DFT results

crystal  space group  method  result  experiment
SrCaF4  I41/amd  HSE06  computed minimum direct energy gap 9.17 eV; computed band-gap energy (incl. SOC) 9.17 eV  -
ordered Mg0.25Hg0.75Te  Pmn21, No. 31  HSE06  computed minimum direct energy gap 0.83 eV; computed band-gap energy (incl. SOC) 0.54 eV; computed spin-orbit-corrected direct band-gap energy 0.54 eV  -
UO2(H2AsO4)2·H2O  C2/c, No. 15  r2SCAN+rVV10  computed minimum direct energy gap 2.87 eV; computed band-gap energy (incl. SOC) 2.55 eV  -
Cs3K3HgCl8  R-3m, No. 166  HSE06  computed minimum direct energy gap 4.15 eV; computed band-gap energy (incl. SOC) 4.09 eV; computed spin-orbit-corrected direct band-gap energy 4.12 eV  -
Li3LuBr6  C2, No. 5  HSE06  computed minimum direct energy gap 5.77 eV; computed band-gap energy (incl. SOC) 5.51 eV; computed spin-orbit-corrected direct band-gap energy 5.72 eV  -
CaLa2Ta2N6  I4/mmm  HSE06  computed minimum direct energy gap 1.00 eV; computed band-gap energy (incl. SOC) 0.78 eV; computed spin-orbit-corrected direct band-gap energy 0.98 eV  -
C5H4N2O4Zn  P21/c, No. 14  HSE06  computed minimum direct energy gap 4.22 eV; computed band-gap energy (incl. SOC) 4.22 eV  -
Sr2P2O7  Pnma  HSE06  computed minimum direct energy gap 6.99 eV; computed band-gap energy (incl. SOC) 6.99 eV  -
CdFe2I6Cl2  P-3, No. 147  HSE06  computed minimum direct energy gap 2.23 eV; computed band-gap energy (incl. SOC) 1.91 eV  -
KLaS2  P63/mmc  HSE06  computed minimum direct energy gap 3.72 eV; computed band-gap energy (incl. SOC) 3.44 eV  KLaS2 (R-3m): optical gap = 3.82 eV (at room temperature, from the photoluminescence excitation spectrum, on a lightly Eu-doped single crystal)
calcium magnesium tungstate  I4/m, No. 87  HSE06  computed minimum direct energy gap 4.71 eV; computed band-gap energy (incl. SOC) 4.68 eV; computed spin-orbit-corrected direct band-gap energy 4.69 eV  -
SrCa3Pb2Te6  C2/m, No. 12  r2SCAN+rVV10  computed minimum direct energy gap 2.61 eV; computed band-gap energy (incl. SOC) 1.84 eV  -
K2CuBr5  I4mm  r2SCAN+rVV10  computed minimum direct energy gap 0.54 eV  -
K2Cr(CO3)(PO4)  P21/m  HSE06  computed minimum direct energy gap 4.73 eV  -
TlSnCl3  R-3  HSE06  computed minimum direct energy gap 4.37 eV; computed band-gap energy (incl. SOC) 4.01 eV; computed spin-orbit-corrected direct band-gap energy 4.12 eV  -
Ba2La2CoTe2O12  R-3, No. 148  HSE06  computed minimum direct energy gap 4.05 eV; computed band-gap energy (incl. SOC) 4.01 eV  -